Simulation summary

| compound | symmetry | system | theory | remark | result | lab value |
|---|---|---|---|---|---|---|
| lead(IV) oxide | Pnma, no. 62 | biaxial ε$_{∥}$ = +1.5%, (010) plane | PBEsol | doubtful: the average over energy may be far from the value at the Fermi level itself, and can even change the other way | near-Fermi-level density of states (DOS, window half-width ≈ 0.4 eV) 0.597 states/eV per atom | - |
| Ti$_{2}$Si$_{2}$O$_{7}$ | C2/m, no. 12 | - | vdW-DF | - | near-Fermi-level density of states (DOS, window half-width ≈ 0.4 eV) 0.415 states/eV per atom; spin polarisation of the electronic states near the Fermi level 80.27 %; highest spin magnetic moment among all atomic sites 0.891 Bohr magnetons | - |
| ordered MgYRh$_{2}$Sn$_{0.5}$Si$_{1.5}$ | P1, no. 1 | - | vdW-DF2 | - | near-Fermi-level density of states (DOS, window half-width ≈ 0.4 eV) 0.466 states/eV per atom | - |
| Gd3ZrO | P-4m2 | - | r2SCAN | - | near-Fermi-level density of states (DOS, window half-width ≈ 0.4 eV) 0.819 states/eV per atom; shear modulus (VRH average) 38.01 GPa; Young's modulus E in the Hill approximation 95.31 GPa; C$_{11}$ 90.96 GPa; C$_{12}$ 46.54 GPa; C$_{13}$ 50.78 GPa | - |
| TiMo$_{3}$S$_{2}$Te$_{6}$ | P3m1, no. 156 | pressure: 4.5 GPa | LDA | - | near-Fermi-level density of states (DOS, window half-width ≈ 0.4 eV) 0.353 states/eV per atom | - |
| Sn5Se7 | P-3m1 | - | mBEEF | - | near-Fermi-level density of states (DOS, window half-width ≈ 0.4 eV) 0.416 states/eV per atom | - |
| Mg$_{2}$Ru$_{2}$O$_{7}$ | Fd-3m, no. 227 | - | r2SCAN | - | near-Fermi-level density of states (DOS, window half-width ≈ 0.4 eV) 0.643 states/eV per atom | - |
| Pt$_{3}$CoCu$_{6}$Al$_{2}$ | Cm, no. 8 | - | r2SCAN+rVV10 | - | near-Fermi-level density of states (DOS, window half-width ≈ 0.4 eV) 0.312 states/eV per atom; spin polarisation of the electronic states near the Fermi level -10.78 %; highest spin magnetic moment among all atomic sites 1.942 Bohr magnetons | - |
| V$_{3}$WCo$_{4}$Ge$_{4}$ | Pm, no. 6 | - | N12 | - | near-Fermi-level density of states (DOS, window half-width ≈ 0.4 eV) 0.891 states/eV per atom | - |
| CeAu4ZnGa | P42/mmc | - | LDA | - | near-Fermi-level density of states (DOS, window half-width ≈ 0.4 eV) 1.570 states/eV per atom; spin polarisation of the electronic states near the Fermi level 39.66 %; highest spin magnetic moment among all atomic sites 0.505 Bohr magnetons | - |
| In$_{3}$AsSb$_{2}$ | P-3m1, no. 164 | - | r2SCAN | - | near-Fermi-level density of states (DOS, window half-width ≈ 0.4 eV) 0.496 states/eV per atom | - |
| FePdSb | P4/nmm, no. 129 | all spins aligned parallel | PBEsol | - | near-Fermi-level density of states (DOS, window half-width ≈ 0.4 eV) 0.794 states/eV per atom; spin polarisation of the electronic states near the Fermi level -35.23 %; highest spin magnetic moment among all atomic sites 2.434 Bohr magnetons | - |
| ordered ZrSSe$_{0.75}$Te$_{0.25}$ | P3m1, no. 156 | - | rev-vdW-DF2 | - | near-Fermi-level density of states (DOS, window half-width ≈ 0.4 eV) 0.220 states/eV per atom | - |
| InAl7N2Sb6 | Pmm2 | - | LDA | - | near-Fermi-level density of states (DOS, window half-width ≈ 0.4 eV) 0.281 states/eV per atom | - |
| Mo$_{2}$ReSnS$_{8}$ | Pmm2, no. 25 | ordered, space group Pmm2, 57% unlike pairs | BEEF-vdW | - | near-Fermi-level density of states (DOS, window half-width ≈ 0.4 eV) 0.363 states/eV per atom | - |
| Pt$_{4}$CoCu$_{3}$O$_{8}$ | R-3m, no. 166 | - | BEEF-vdW | - | near-Fermi-level density of states (DOS, window half-width ≈ 0.4 eV) 0.728 states/eV per atom; spin polarisation of the electronic states near the Fermi level -9.86 %; highest spin magnetic moment among all atomic sites 0.343 Bohr magnetons | - |
| Y$_{2}$PtAuGa$_{4}$Al$_{8}$ | I4/mmm, no. 139 | - | PBEsol | doubtful | near-Fermi-level density of states (DOS, window half-width ≈ 0.4 eV) 0.223 states/eV per atom | - |
| Mn2Ag2AsS6 | C2/m | spins ferromagnetic | LDA | - | near-Fermi-level density of states (DOS, window half-width ≈ 0.4 eV) 0.568 states/eV per atom; spin polarisation of the electronic states near the Fermi level -40.81 %; highest spin magnetic moment among all atomic sites 2.330 Bohr magnetons | - |
| CaAs | P-62m | -0.5% uniaxial strain along [0001] | PBEsol | - | near-Fermi-level density of states (DOS, window half-width ≈ 0.4 eV) 0.140 states/eV per atom; strain energy 0.163 meV atom⁻¹; tension-positive uniaxial stress -0.454 GPa | - |
| Hf$_{4}$NiGa | P4/mcc, no. 124 | - | PBEsol | - | near-Fermi-level density of states (DOS, window half-width ≈ 0.4 eV) 1.126 states/eV per atom | - |
| Zr$_{3}$CrAl$_{2}$C$_{2}$ | P-3m1, no. 164 | lattice fixed to that of Zr$_{3}$NbAl$_{2}$C$_{2}$ | r2SCAN | - | near-Fermi-level density of states (DOS, window half-width ≈ 0.4 eV) 0.436 states/eV per atom; spin polarisation of the electronic states near the Fermi level 15.20 %; highest spin magnetic moment among all atomic sites 1.561 Bohr magnetons | - |
| Cu2ZnGaTe4 | Fmm2 | - | WC | - | near-Fermi-level density of states (DOS, window half-width ≈ 0.4 eV) 0.423 states/eV per atom | - |
| ZrMoSn$_{2}$S$_{8}$ | C2/m, no. 12 | +2.4% uniaxial deformation along [100] | r2SCAN | - | near-Fermi-level density of states (DOS, window half-width ≈ 0.4 eV) 0.437 states/eV per atom; strain energy 2.966 meV atom⁻¹; tension-positive uniaxial stress 1.806 GPa | - |
| Mg$_{8}$Pt$_{4}$Pd$_{2}$ZnIn | P2/m, no. 10 | - | r2SCAN | - | near-Fermi-level density of states (DOS, window half-width ≈ 0.4 eV) 0.299 states/eV per atom | - |
| RhNiCu$_{2}$Al$_{4}$ | Imma, no. 74 | - | PBEsol | - | near-Fermi-level density of states (DOS, window half-width ≈ 0.4 eV) 0.304 states/eV per atom; shear modulus (VRH average) 72.07 GPa; Young's modulus E in the Hill approximation 188.0 GPa; maximum zone-centre vibrational frequency of the computational cell 380.9 1/cm; relative energy E$_{rel}$ (reference: Amm2 ordering) 0.042 meV atom⁻¹; Poisson's ratio (Voigt–Reuss–Hill average) 0.304 | - |
| Nb$_{4}$MoSi$_{3}$C$_{8}$ | P3m1, no. 156 | - | HSE06 | - | near-Fermi-level density of states (DOS, window half-width ≈ 0.4 eV) 0.335 states/eV per atom | - |
| Ni2Mo3O8 | P63mc | - | SOGGA | doubtful: a label or description may not fit the structure that was computed | near-Fermi-level density of states (DOS, window half-width ≈ 0.4 eV) 0.408 states/eV per atom; spin polarisation of the electronic states near the Fermi level -40.65 %; highest spin magnetic moment among all atomic sites 1.475 Bohr magnetons | ordered moment = 1.47 μB (hexagonal, polar honeycomb M2Mo3O8 type, single crystal, for Ni, 2 K, single-crystal neutron diffraction) |
| MgAgZn$_{2}$Te$_{4}$ | Ama2, no. 40 | - | HSE06 | - | near-Fermi-level density of states (DOS, window half-width ≈ 0.4 eV) 0.350 states/eV per atom | - |
| W$_{2}$MnPtNi$_{2}$ | P4mm, no. 99 | biaxial ε$_{∥}$ = +1.6%, (100) plane | PBEsol | - | near-Fermi-level density of states (DOS, window half-width ≈ 0.4 eV) 0.920 states/eV per atom; highest spin magnetic moment among all atomic sites 2.793 Bohr magnetons; strain energy 10.05 meV atom⁻¹; average in-plane stress (tensile positive) 7.553 GPa | - |
| strontium molybdate(IV) | Imma, no. 74 | biaxial ε$_{∥}$ = +0.8%, (001) plane | EV93 | - | near-Fermi-level density of states (DOS, window half-width ≈ 0.4 eV) 0.396 states/eV per atom | - |
| Pt$_{2}$Co$_{3}$Ni$_{2}$Al$_{7}$ | P2/m, no. 10 | shear strain of +1.5% between the [010] and [100] directions | PBEsol+SOC | - | near-Fermi-level density of states (DOS, window half-width ≈ 0.4 eV) 0.518 states/eV per atom; highest spin magnetic moment among all atomic sites 0.533 Bohr magnetons; magnitude of the largest atomic orbital magnetic moment 0.022 Bohr magnetons | - |
| YBa$_{2}$Ag$_{3}$O$_{6}$ | P4/mmm, no. 123 | pressure: 16 GPa | PBEsol | - | near-Fermi-level density of states (DOS, window half-width ≈ 0.4 eV) 0.097 states/eV per atom | - |